Within MACE-MPA-0 (machine-learned potential), Ru$_{2}$CoNiAl$_{4}$ (P4/mmm) is found to have a G$_{H}$ of 107.8 GPa, a Young's modulus E in the Hill approximation of 269.5 GPa, a single-crystal elastic constant C11 of 336.4 GPa, a single-crystal elastic constant C12 of 97.31 GPa, a single-crystal elastic constant C13 of 106.7 GPa and a single-crystal elastic constant C33 of 321.8 GPa.
Within WC, V6C3N (R3) (remark: doubtful: it includes the strain energy of another functional's geometry) is found to have a formation energy of -0.73 eV/atom.
Ti2TaNb5 (P42/mmc) was studied in PET-MAD-S 1.6 (machine-learned potential), where its lowest optical phonon frequency at Γ (imaginary shown as negative) equals 73.53 cm⁻¹.
Within r2SCAN, Cd$_{2}$Hg$_{3}$S$_{2}$Te$_{3}$ (Imm2) is found to have an a of 4.154 Å, a b-axis lattice constant of 5.823 Å, a c-axis lattice parameter of 21.15 Å, a ρ$_{calc}$ of 8.269 g/cc, an average distance from each atom to its closest neighbor of 2.825 Å and a minimum first-shell distance around Hg of 2.790 Å.
Within rVV10, C5H4Br2OS2 (C2/c) (at 2 GPa) is found to have a conduction-band effective mass of 1.02 m0.
In experiments on MgInBr3 (Pnma), a = 9.44, b = 3.954, c = 15.374 Å (diffraction, on the paper's own axes). MgInBr3 (Pnma) was studied in r2SCAN, where its a equals 9.604 Å, its b-axis lattice constant equals 3.949 Å, its c-axis lattice parameter equals 15.47 Å, its ρ$_{calc}$ equals 4.288 g/cc and its average distance from each atom to its closest neighbor equals 2.747 Å.
Ba$_{4}$Hf$_{3}$SnO$_{12}$ (P4/mmm) was studied in SevenNet-l3i5 (machine-learned potential), where its lowest optical phonon frequency at Γ (imaginary shown as negative) equals 55.50 cm⁻¹.
Within r2SCAN, Nb$_{3}$Fe$_{2}$Cu (P4/mmm) (remark: doubtful) is found to have a volume of 14.7 Å³/atom.
Within r²SCAN+D3(BJ), ZrMo$_{3}$S$_{5}$Te$_{3}$ (P3m1) is found to have a DOS near E$_{F}$ (about ±0.4 eV) of 0.206 states/eV per atom, an electron spin polarization in an energy window around E$_{F}$ of 25.32 % and a highest spin magnetic moment among all atomic sites of 0.395 μ_B.
Pb2GeTe4 (P21/m) was studied in PET-OMat-S (machine-learned potential), where its volume equals 34.8 Å³/atom.
Within rVV10, NbSnPtSe$_{6}$ (R3) is found to have a DOS near E$_{F}$ (about ±0.2 eV) of 0.460 states/eV per atom.
Within r2SCAN, RePd$_{5}$Pb (P4/mmm) (remark: doubtful: the cells may be in different spin or electronic states, so their differences needn't come from the stated change) is found to have a DOS near E$_{F}$ (about ±0.2 eV) of 0.927 states/eV per atom.